Calculated properties

According to DFT (LDA), the (110) facet of orthorhombic Ag2CdGeSe2Te2 [Fmm2] (6.1 Å thick film) (remark: doubtful: it includes the strain energy of another functional's geometry) has a γ_surf of 0.6 J/m^2.

According to DFT (LDA), CaTi2O4-type magnesium chromite (remark: not the ground state) has a largest atomic spin magnetic moment of 2.993 Bohr magnetons. Experiment gives MgCr2O4 (I41/amd) an ordered moment of 1.63 μB (for Cr, neutron powder diffraction).

According to DFT-r2SCAN, a film with its surfaces parallel to the (010) planes of Pt-Pd-Bi compound PtPd4Bi (approximately 8 Å thick, indexed in the ordered unit cell, with Ni on the outermost Pd sites) has an average DOS within approximately ±0.2 eV of the Fermi level of 0.833 states/eV per atom, a spin polarisation near the Fermi level of -39.27 % and a largest atomic spin magnetic moment of 0.809 Bohr magnetons.

At the DD-RSH-CAM level, Br substituting for O in Mg2SiO4 [Fd-3m] (1 in 32) shows a theoretical HOMO-LUMO energy gap ΔEHL of 4.343 eV, a net magnetic moment of the simulation cell (spin only) of 1 Bohr magnetons and a largest atomic spin magnetic moment of 0.122 Bohr magnetons.

According to DFT-HSE06, the (11-20) facet of trigonal RbPtO6I [P312] (5.2 Å thick film) has an EA of 4.2 eV.

At the HISS+SOC level, an isolated sheet of monoclinic Sn2PtSe6 (tin platinum selenide) [C2/m] (1-layer) shows a theoretical smallest direct gap of 2.061 eV.

According to DFT-r2SCAN, Y4ScAg5 [P4/mmm] has a cell parameter a of 3.551 Å, a c-axis length of 18.23 Å, a crystallographic density Dx of 6.790 g/cm^3, a mean nearest-neighbour (NN) spacing of 3.079 Å and a minimum interatomic distance of 2.970 Å.

According to WC, the (11-20) facet of trigonal AlBNP [P3m1] (9.5 Å thick film) (remark: doubtful: it includes the strain energy of another functional's geometry) has a γ_surf of 1.4 J/m^2.

According to WC, cubic Ba4As2Se [Fd-3m] (remark: doubtful: it includes the strain energy of another functional's geometry) has an E_f of -1.3 eV per atom.

According to vdW-DF-cx, trigonal BaLaPd2As2 (barium lanthanum palladium arsenide) [P-3m1] has an average DOS within approximately ±0.4 eV of the Fermi level of 0.371 states/eV per atom.

According to vdW-DF2, tetragonal Y-Ru-Ni compound Y3Ru2Ni [P4/mmm] has an average DOS within approximately ±0.4 eV of the Fermi level of 0.520 states/eV per atom.

According to DFT-r2SCAN, the (100) surface of Zr6PdIn [I4/mmm] (4.4 Å film) has a γ_surf of 1.5 J/m^2.